Simulation summary

formula	space group	system	observed	theory	remark	volume per atom [Å3/atom]
MnAl	Pm-3m, cubic	spins parallel	-	r2SCAN	doubtful	13.9
Bi2Sn3Sb6	R3m	-	-	MACE-MPA-0 (machine-learned potential)	-	31.6
BaSn$_2$	Pnma, orthorhombic	-	BaSn2 (P-3m1): volume 34.65 Å³/atom (293 K, diffraction)	PET-OMat-S (machine-learned potential)	-	37.9
ZrTaNb	P3m1	-3.6% biaxial strain in the (0001) plane	-	WC	-	18.4
Mg$_2$CdY$_3$Cu$_3$	Amm2, orthorhombic	-2.25% biaxial strain in the (001) plane	-	PET-OMAD-S (machine-learned potential)	-	20.1
Sn3Pb2Si3	P3m1	at 4 GPa	-	PET-OMAD-S (machine-learned potential)	-	28.0
Zr$_2$CoNi$_3$Ge$_3$	Amm2, orthorhombic	-	-	PET-OMat-S (machine-learned potential)	-	14.4
CaTa$_2$Sb$_2$O$_{11}$	Cm, monoclinic	-	-	SevenNet-0 (machine-learned potential)	-	15.5
ordered ZnAl$_{1.5}$Ga$_{0.5}$Te$_4$	C2, monoclinic	-	-	PET-OMAD-S (machine-learned potential)	-	29.8
beta-InSe	P63/mmc	-	-	r2SCAN+D3(BJ)	-	29.7
Pd$_3$Ag$_2$Sn	Cmmm, orthorhombic	-	-	optB88-vdW	-	17.1
Sc$_2$GeO$_4$	Fd-3m, cubic	-	-	HSE06	-	13.2
BaNiO2	Cmcm	-	volume 15.58 Å³/atom (diffraction)	MACE-MPA-0 (machine-learned potential)	-	16.6
YZr$_2$Ge$_4$	Immm, orthorhombic	-	-	PBEsol	-	19.6
KNbS$_3$	Pm-3m, cubic	-	-	SCAN	-	22.8
CoRu$_2$Sb	Fm-3m, cubic	+2% biaxial strain in the (111) plane	-	SevenNet-l3i5 (machine-learned potential)	-	15.1